| Formula | Symmetry | Case | Method | V/N [A^3/atom] | experiment |
|---|---|---|---|---|---|
| hcp ruthenium metal | P63/mmc, no. 194 | -1.5% biaxial strain in the (10-10) plane | EAM (force field) | 13.4 | unstrained Ru (P63/mmc): volume = 13.57 Å³/atom (diffraction) |